Computed values

Formula & Space group & System & Method & Remark & Bulk modulus B [GPa] & lab value \\
\hline
RbAgC2 & P4/mmm & - & SOGGA11 & doubtful: it relaxed to a cell whose proportions differ from the given one's by over 8% & 19 & - \\
MnFe3Se4 & P-42m & - & SevenNet-0 (machine-learned potential) & - & 39 & - \\
Mn2Fe3Co2 & Cm & - & MEAM (force field) & doubtful: this method may have relaxed the cell to another structure than the given one & 158 & - \\
ZrVCu2Si4 & P4mm & - & PBEsol & - & 155 & - \\
NiGe & P4/mmm & on the lattice of NiSi & PBEsol & - & 284 & - \\
α-CO & - & - & BEEF-vdW & - & 5 & CO (P63/mmc): bulk modulus = 1.338 GPa (single crystal, 67.6 K, adiabatic) \\
Rb2Pb3Te5 & C2/m & - & PBEsol & - & 18 & - \\
La2Ni2O7 & Fd-3m & - & HISS & - & 200 & - \\